Computed values

[HSE06@PBE] WMoTe4 [Cm], sheet, 2 layers: calculated energy band gap = 1.5 eV
[HSE06@PBE] Rh2O3(II)-type Ga₂O₃: calculated energy band gap = 3.7 eV [experimental value: Ga2O3 (C2/m): band gap 4.9 eV (bulk)]
[PBE+D3(BJ)] SbBr3 [C2/m]: calculated energy band gap = 2.2 eV
[DFT-PBE] AgAu₂In [F222, #22]: calculated energy band gap = 0.0 eV
[HSEsol] BiSb3Se3Te3 [Cm]: calculated energy band gap = 0.3 eV
[PBE+D3(BJ)] Bi₄SeS₅ [Pm, #6]: calculated energy band gap = 0.5 eV
[DFT-PBE] Al₂GaTe₂S₂ [Pm, #6]: calculated energy band gap = 0.4 eV
[DFT-PBEsol] Pb₄SnS₂Te₃ [R-3m, #166]: calculated energy band gap = 0.2 eV
[HSE06@PBE] ZrSSe [P3m1, #156], 2D sheet, thickness of 4 layers: calculated energy band gap = 1.3 eV [experimental value: bulk ZrSSe (alloy, P-3m1): band gap 1.32 eV (optical absorption)]
[r2SCAN+D3(BJ)] Li3As [P6/mmm], (11-20) surface, 9.0 Å film: calculated energy band gap = 1.4 eV
[DFT (LDA)] zincblende GaN [F-43m, #216], (110) surface, 11.0-Å-thick slab: calculated energy band gap = 1.7 eV [experimental value: bulk GaN (zincblende, F-43m): band gap 3.23 eV (direct, modulated photoreflectance)]
[DFT-PBE] SrPbF₄ [R-3m, #166], (11-20) surface, 8.4-Å-thick slab: calculated energy band gap = 4.9 eV